First-principles data

Compound  Space group  Case  Method  Remark  Result  observed
Sc8SnSb5  I-4  Pb substituting for Sb (site 1 of 2), 1 in 10  DFT-r2SCAN  -  density of states within about 0.4 eV of the Fermi energy 0.900 states/eV per atom  -
V₂TaGe₆  C222, orthorhombic  vanadium-site Hf (Hf_V), on 1 of 8 sublattice sites  r2SCAN+rVV10  -  density of states within about 0.4 eV of the Fermi energy 0.404 states/eV per atom  -
Al₂Au₄YMg  R3̄m, rhombohedral  neutral Au vacancy (VAu) (14-fold site), 32-atom supercell  DFT-PBEsol  -  density of states within about 0.4 eV of the Fermi energy 0.384 states/eV per atom  -
RhHfAs  Pnma, orthorhombic  As-site Ga (GaAs), on 1 of 8 sublattice sites  optB88-vdW  -  density of states within about 0.4 eV of the Fermi energy 0.427 states/eV per atom  -
V₂Nb₅CN₆  P3m1, trigonal  N-site P (P_N) (site 2 of 6), with 5.56% phosphorus  DFT-r2SCAN  -  density of states within about 0.4 eV of the Fermi energy 0.310 states/eV per atom  -
ScBaP₂O₈  P3̄m1, trigonal  -  OFR2  -  density of states within about 0.4 eV of the Fermi energy 0.679 states/eV per atom  -
CoTaTe₂  P2₁/c, monoclinic  -  HSE06+D3(BJ)  -  density of states within about 0.4 eV of the Fermi energy 0.252 states/eV per atom  -
WMo2Al8  C2/m  Ga substituting for Al (next to 8 Al, 3 Mo and 1 W), 1 in 24  EV93  -  density of states within about 0.4 eV of the Fermi energy 0.197 states/eV per atom  -
full-Heusler AlFeCo₂  -  -  DFT-PBEsol  -  density of states within about 0.4 eV of the Fermi energy 0.465 states/eV per atom; spin polarization near the Fermi level -8.99 %; largest on-site spin moment 2.693 Bohr magnetons  CoFe0.5Al0.5 (Pm-3m): ordered moment = 2.68 μB (film, 10 nm, for Fe, 300 K, XMCD sum rules)
Sc7Rh2Se2  Imm2  -  DFT-PBEsol  -  density of states within about 0.4 eV of the Fermi energy 0.821 states/eV per atom; Hill shear modulus 41.83 GPa; aggregate Young's modulus Y (VRH) 109.0 GPa; Poisson's ratio (Voigt–Reuss–Hill average) 0.303; speed of sound (longitudinal, polycrystalline) 5.318 km s⁻¹; transverse acoustic velocity v_T in polycrystalline form 2.828 km s⁻¹  -
PdNbSi  Pnma, orthorhombic  Pd-site Pt (PtPd), on 1 of 8 sublattice sites  rev-vdW-DF2  -  density of states within about 0.4 eV of the Fermi energy 0.565 states/eV per atom  -
ScPdAuAg  I-4m2  -  BEEF-vdW  -  density of states within about 0.4 eV of the Fermi energy 0.427 states/eV per atom  -
MnV₂Zr  Immm, orthorhombic  -  rev-vdW-DF2  -  density of states within about 0.4 eV of the Fermi energy 1.093 states/eV per atom  -
BiIn₂Ni₈  P4/mmm, tetragonal  -  DFT-r2SCAN  -  density of states within about 0.4 eV of the Fermi energy 0.906 states/eV per atom  -
BaMgAu2Cd  C2  -  SG4  -  density of states within about 0.4 eV of the Fermi energy 0.487 states/eV per atom  -
Tl₂CuAgCl₆  I4/mmm, tetragonal  neutral Tl antisite on the Cl site (TlCl) (site 2 of 2), 30-atom supercell  DFT-PBEsol  -  density of states within about 0.4 eV of the Fermi energy 0.244 states/eV per atom  -
Ga₅Rh₃  P1̄, triclinic  Ga-site Cd (CdGa) (site 3 of 5), on 1 of 20 sublattice sites  DFT-HSE06  -  density of states within about 0.4 eV of the Fermi energy 0.173 states/eV per atom  -
CoRhHfSc  F4̄3m, cubic  Rh-site Au (AuRh), on 1 of 8 sublattice sites  v2-sregTM  -  density of states within about 0.4 eV of the Fermi energy 0.571 states/eV per atom; spin polarization near the Fermi level 19.20 %; M_tot per cell 8.801 Bohr magnetons; largest on-site spin moment 1.294 Bohr magnetons  -
Cu2GeS3  Imm2  Pb substituting for Cu, 1 in 10  DFT-HSE06  -  density of states within about 0.4 eV of the Fermi energy 0.086 states/eV per atom  -
Zr₄HfCN₄  I4mm, tetragonal  N-site O (ON) (site 2 of 4), on 1 of 20 sublattice sites  DFT-PBEsol  -  density of states within about 0.4 eV of the Fermi energy 0.280 states/eV per atom  -
CoRu₅NbTa  P4/mmm, tetragonal  neutral Ru vacancy (VRu) (next to 4 Nb and 8 Ru), 32-atom supercell  mBEEF  -  density of states within about 0.4 eV of the Fermi energy 1.033 states/eV per atom  -
Ag₄ScY  P1̄, triclinic  -  GAM  -  density of states within about 0.4 eV of the Fermi energy 0.510 states/eV per atom  -
Zn₃Au₂Ni₃  P4̄m2, tetragonal  Au-site Li (LiAu) (next to 4 Ni and 8 Zn), with 12.5% lithium  DFT-PBEsol  doubtful: the k-mesh, or the interpolation on it, may be too coarse  density of states within about 0.4 eV of the Fermi energy 0.572 states/eV per atom  -
Sr2CaCu2  P4/mbm  Y substituting for Ca, 1 in 6  N12  -  density of states within about 0.4 eV of the Fermi energy 0.682 states/eV per atom  -